Calculated properties

| formula | symmetry | case | lab value | method | remark | result |
|---|---|---|---|---|---|---|
| NaSO4 | P-1 | (001) surface, 5.8 Å film | - | DFT-r2SCAN | - | E$_{surf}$ 0.27 J/m^2 |
| CaPd4Ge2 | P42/mnm | Li substituting for Pd, 1 in 16 | - | PET-OMat-S (machine-learned potential) | - | energy of substitution 0.16 eV |
| silicon dioxide | Ibam | substitutional selenium impurity at the oxygen site (site 1 of 2), 1/36 substitution | undoped SiO2 (phase not stated): band gap 9.0 eV (indirect) | DFT-HSE06 | - | calculated widest gap in the density of states around E$_{F}$ 5.620 eV; calculated gap between the highest occupied and lowest unoccupied levels 5.620 eV |
| BaPbSn2O6 | Pmm2 | - | - | DFT-HSE06 | - | calculated widest gap in the density of states around E$_{F}$ 2.733 eV; calculated gap between the highest occupied and lowest unoccupied levels 2.733 eV |
| Zr$_{4}$P$_{3}$O | Cmmm | - | - | DFT-r2SCAN | - | DOS near E$_{F}$ (about ±0.4 eV) 0.511 states/eV per atom |
| HfTa$_{2}$MoC$_{3}$ | R3m | - | - | SevenNet-l3i5 (machine-learned potential) | - | bulk modulus 238 GPa |
| SrLa$_{4}$Se$_{5}$ | I4/mmm | (110) face, 12.1 Å slab | - | HSEsol | - | DOS near E$_{F}$ (about ±0.2 eV) 0.427 states/eV per atom |
| Ta$_{3}$WMo | C2/m | (100) face, 13.1 Å slab | - | BEEF-vdW | - | DOS near E$_{F}$ (about ±0.2 eV) 0.967 states/eV per atom |
| dititanium carbide | Fd-3m | - | - | PBEsol+DMFT | - | largest lasting magnetic moment of any d shell in the paramagnetic regime 0.043 μ_B; largest instantaneous d-electron local moment 1.566 μ_B |
| WVO4 | Pmn21 | - | - | PET-OMat-S (machine-learned potential) | doubtful: it relaxed to a cell whose proportions differ from the given one's by over 8% | average volume per atom 11.6 A^3/atom |
| Sc4GeS3 | I4/mmm | (100) surface, 7.8 Å film | - | DFT-r2SCAN | - | E$_{surf}$ 0.68 J/m^2 |
| La$_{2}$Pd$_{2}$O$_{5}$ | P4$_{2}$/m | (110) face, 9.4 Å slab | - | DFT-HSE06 | - | calculated band gap 2.30 eV |
| TaNiAl$_{2}$ | P4/mmm | - | - | DFT-r2SCAN | - | average volume per atom 14.1 A^3/atom |
| La$_{2}$Y$_{3}$PdPt | P-1 | - | - | OFR2 | - | DOS near E$_{F}$ (about ±0.4 eV) 1.165 states/eV per atom |
| Ba$_{2}$NbO$_{4}$ | I4/mmm | (001) face, 13.2 Å slab | - | DFT-r2SCAN | - | work function 2.29 eV |
| D022 titanium trialuminide | - | substitutional magnesium impurity at the titanium site, doped with 20% magnesium | - | vdW-DF3-opt2 | - | DOS near E$_{F}$ (about ±0.4 eV) 0.403 states/eV per atom |
| HgTl | - | (110) film, about 11 Å thick, with Li for the outermost Hg | - | DFT-PBEsol | - | work function 3.46 eV |
| Rh$_{8}$In | I4/mmm | (110) face, 11.5 Å slab | - | MVS | - | DOS near E$_{F}$ (about ±0.2 eV) 1.679 states/eV per atom |
| HfW$_{2}$RuO$_{8}$ | Cmm2 | (010) face, 6.9 Å slab | - | DFT-PBEsol | - | DOS near E$_{F}$ (about ±0.2 eV) 0.483 states/eV per atom |
| ZrNbMn2 | Fm-3m | (110) surface, 8.7 Å film | - | DFT (LDA) | doubtful: it includes the strain energy of another functional's geometry | E$_{surf}$ 3.52 J/m^2 |
| ordered PtS$_{0.5}$Te$_{1.5}$ | C2/m | freestanding sheet, 2 ML | - | r²SCAN-L | - | conduction band minimum below the vacuum level 4.58 eV |
| wurtzite gallium(III) phosphide | P6$_{3}$mc | substitutional scandium impurity at the gallium site, 1/18 substitution | GaP (P63mc): band gap 2.19 eV (nanostructure, film, 10 K, photoluminescence excitation) | DD-RSH-CAM | - | calculated widest gap in the density of states around E$_{F}$ 2.318 eV; calculated gap between the highest occupied and lowest unoccupied levels 2.318 eV |
| V$_{4}$W$_{5}$ | C2/m | (001) face, 19.5 Å slab | - | DFT-r2SCAN | - | E$_{surf}$ 3.80 J/m^2 |
| Ti$_{2}$ZnSn | I4/mmm | (100) face, 4.0 Å slab | - | DFT-r2SCAN | - | DOS near E$_{F}$ (about ±0.2 eV) 1.740 states/eV per atom |